Simulation summary

crystal  symmetry  case  method  remark  result  experimental value
Si7 Ta1 W4  Amm2  pressure: 4 GPa  DFT-PBEsol  -  density of states within about 0.4 eV of the Fermi level 0.338 states/eV per atom  -
Cl4 Zr1  P2/c  under uniaxial strain of -2% in the [100] direction  optB88-vdW  -  calculated smallest direct gap 3.360 eV  -
Mo1 Se4 Ta1  -  freestanding sheet, uniaxially strained in-plane by -1.5%, normal to a shortest lattice vector  DFT-PBE  -  calculated band gap 0.00 eV  -
ordered AlSe$_{0.625}$S$_{0.375}$  Pm  ε$_{biax}$ = +2.4% in the (001) plane, all other strains zero  PBE+D3  -  hole mass (harmonic mean over directions) 0.477 m_e  -
B2 Co5 Nb2 Sc1  Cmmm  -  DFT-PBE  -  volume 11.7 Å³ per atom  -
Bi2 Pt3  P$\bar{3}$m1  -  DFT-PBEsol  -  lowest optical phonon at the zone centre (negative if imaginary) 58.82 cm⁻¹  -
B1 N1  F$\bar{4}$3m  under uniaxial strain of +3% in the [111] direction  hybrid DFT (HSE06)  -  calculated band gap 5.84 eV  unstrained B1 N1 (zincblende, F-43m): band gap 6.22 eV
m-Ni$_4$B$_3$  -  -1% isotropic strain within the (001) plane  MACE-MPA-0 (machine-learned potential)  -  energy relative to the unstrained cell 2.312 meV/atom; mean in-plane stress, positive in tension -4.494 GPa  -
Cs6OCl4  R-3c  +1.6% uniaxial strain along [11-20]  PBE0@PBE  -  calculated band gap 4.44 eV  -
Na2 O4 Si1 Zn1  Pc  +2.4% isotropic strain within the (001) plane  MACE-MPA-0 (machine-learned potential)  -  energy relative to the unstrained cell 4.049 meV/atom; mean in-plane stress, positive in tension 2.092 GPa  -
Bi1 O6 Sr2 Ti1  P4/mmm  -  DFT-PBEsol  -  density 6.316 g/cm³; mean distance to the nearest neighbour 2.164 Å; lattice constant a 5.800 Å; lattice constant c 4.127 Å; mean distance from the Bi site to its 6 nearest neighbours 2.136 Å  -
CdSn5O6  Pm  at 2.5 GPa  PBE+D3  -  density of states within about 0.4 eV of the Fermi level 0.076 states/eV per atom  -
Cl1 Ga1 S2 Zn1  P2/m  -  hybrid DFT (HSE06)  -  calculated band gap 1.83 eV  -
Al1 N1 Ti3  Pm$\bar{3}$m  under uniaxial strain of +3% in the [110] direction, other dimensions fixed  DFT-PBE  -  lowest optical phonon at the zone centre (negative if imaginary) 114.4 cm⁻¹  -
As1 Ni1  F$\bar{4}$3m  -  SevenNet-l3i5 (machine-learned potential)  -  energy of formation -0.02 eV per atom  As1 Ni1 (P63/mmc): formation enthalpy -73.291 kJ/mol (single crystal, 298.15 K)
As3 La1 Sb2  P$\bar{6}$m2  -0.75% isotropic strain within the (10$\bar{1}$0) plane  DFT (r2SCAN)  -  density of states within about 0.2 eV of the Fermi level 0.295 states/eV per atom; energy relative to the unstrained cell 1.071 meV/atom; mean in-plane stress, positive in tension -0.783 GPa  -
Cr1 Ni2 Pb3  I4$_1$/amd  -  DFT-PBE  -  largest spin moment on one atom 3.130 μB  -
Cs2AgTlCl6  P4/mmm  -  DFT-PBEsol  -  density 4.523 g/cm³; mean distance to the nearest neighbour 2.810 Å; lattice constant a 5.246 Å; mean distance from the Tl site to its 6 nearest neighbours 2.622 Å  -
ReSTe  R3m  at 3 GPa  r2SCAN+rVV10  -  calculated band gap 0.00 eV  -
TiMoN2O2  C2/m  -1% biaxial strain in the (010) plane  DFT-PBE  doubtful  hole mass (harmonic mean over directions) 1.826 m_e  -
Ca2 N3 V1  C2/c  +1.5% isotropic strain within the (001) plane  hybrid DFT (HSE06)  -  calculated band gap 2.74 eV  -
SrCaFe2O4  I4/mmm  -  SevenNet-0 (machine-learned potential)  -  elastic constant C44 25.85 GPa; Poisson's ratio (Hill average) 0.286; longitudinal speed of sound in a polycrystal 5.653 km/s; transverse speed of sound in a polycrystal 3.095 km/s; elastic Debye temperature 429.3 K  -
Y5Pb3  P63/mcm  -  DFT (r2SCAN)  -  calculated band gap 0.00 eV  -
Rb2Fe4Zn2O7  P42/mnm  -  DFT (r2SCAN)  -  net moment 0.00 μB per atom  -